{"formula": "tetragonal InPb4Te5", "sg": "I4/mmm", "xc": "GFN1-xTB (tight binding)", "volume [Å³/atom]": 29.3}
{"formula": "zinc blende CuCl", "lab value": "band gap = 3.39 eV (2 K)", "xc": "B3LYP", "calculated band gap Eg [eV]": 2.35}